DFT results

Q: What does r²SCAN give for monoclinic MoTe2 (remark: doubtful: it includes the strain energy of another functional's geometry)?
A: The energy of formation is -0.26 eV/atom.
Measurements on it find a formation enthalpy of -84 kJ/mol (powder, 298.15 K, quoted from O'Hare and Hope).

Q: What does PBE+D3(BJ) give for Rb5H4Cl (I4/mmm) (remark: doubtful: it includes the strain energy of another functional's geometry)?
A: The energy of formation is -0.53 eV/atom.

Q: What does GGA-PBEsol give for chalcopyrite CuGaSe2 (I-42d)?
A: The energy of formation is -0.46 eV/atom.
Experimentally, it has a formation enthalpy of -316.6 kJ/mol.

Q: What does GGA-PBEsol give for BiIn2Ni6Sb (Pmm2)?
A: The energy of formation is -0.05 eV/atom.

Q: What does GGA-PBE give for Ag5Sr (P6/mmm)?
A: The energy of formation is -0.20 eV/atom.

Task: estimate the SCAN result for rock salt SrTe (Fm-3m) (remark: doubtful: it includes the strain energy of another functional's geometry).
Answer: energy of formation -1.96 eV/atom

Task: estimate the vdW-DF result for L12 Pb3La (Pm-3m) (remark: doubtful: it includes the strain energy of another functional's geometry).
Answer: energy of formation -0.37 eV/atom
Measurements on Pb3La (Pm-3m) find a formation enthalpy of -49.18 kcal/mol (AuCu3 type, 298 K, DTA).

Q: What does vdW-DF-C09 give for CdPt3 (Pm-3m) (remark: doubtful: it includes the strain energy of another functional's geometry)?
A: The energy of formation is -0.19 eV/atom.

Task: estimate the GGA-PBEsol result for RhRu2 (Cmcm).
Answer: energy of formation -0.01 eV/atom

Task: estimate the TPSS result for ordered AgBr0.5I0.5 (R3m) (remark: doubtful: it includes the strain energy of another functional's geometry).
Answer: energy of formation -0.25 eV/atom

Q: What does GGA-PBEsol give for tetragonal TiSrO3 (I4/mcm) (remark: doubtful: it includes the strain energy of another functional's geometry)?
A: The energy of formation is -3.26 eV/atom.
Experiment gives TiSrO3 (Pm-3m) a formation enthalpy of -1680.7 kJ/mol, or -3.4839 eV/atom (298 K).

Task: estimate the GGA-PBE result for Ga9Rb2Cs (I-4m2).
Answer: energy of formation -0.16 eV/atom

Task: estimate the GGA-PBEsol result for TaV4 (C2/m) (remark: doubtful: it includes the strain energy of another functional's geometry).
Answer: energy of formation 0.06 eV/atom

Q: What does PET-OMAD-S+D3(BJ) (machine-learned potential) give for a 2D form of GeAsSe (Pnna) (1-layer slab)?
A: The energy of formation is 0.03 eV/atom.

Q: What does PBE+D3(BJ) give for Bi3SbTe6 (Pm)?
A: The energy of formation is -0.20 eV/atom.

Task: estimate the GGA-PBEsol result for LuYSi2O7 (C2).
Answer: energy of formation -3.32 eV/atom

Task: estimate the SevenNet-0 (machine-learned potential) result for Ta2O5 (Pmmn).
Answer: energy of formation -2.89 eV/atom
Experiment gives Ta2O5 (phase not stated) a formation enthalpy of -2090.9 kJ/mol, or -3.0958 eV/atom (298 K).

Q: What does GGA-PBE give for ScAg2Al (Fm-3m) (remark: doubtful: it includes the strain energy of another functional's geometry)?
A: The energy of formation is -0.34 eV/atom.

Task: estimate the PET-OMat-S (machine-learned potential) result for Ga6As3PN2 (P1).
Answer: energy of formation -0.30 eV/atom

Q: What does PBE+D3(BJ) give for a 2D form of ordered Sb2S1.5Te1.5 (C2/m) (1-layer slab)?
A: The energy of formation is -0.14 eV/atom.

Q: What does PBE+D3 give for delafossite CuInO2 (R-3m) (remark: doubtful: it includes the strain energy of another functional's geometry)?
A: The energy of formation is -1.11 eV/atom.

Q: What does revTPSS give for LiSi2N3 (Cmc21) (remark: doubtful: it includes the strain energy of another functional's geometry)?
A: The energy of formation is -1.21 eV/atom.

Q: What does r²SCAN give for ordered TlCl0.5Br0.5 (R-3m) (remark: doubtful: it includes the strain energy of another functional's geometry)?
A: The energy of formation is -1.10 eV/atom.

Task: estimate the GGA-PBE result for Ti2PbBaO6 (Pmm2).
Answer: energy of formation -2.68 eV/atom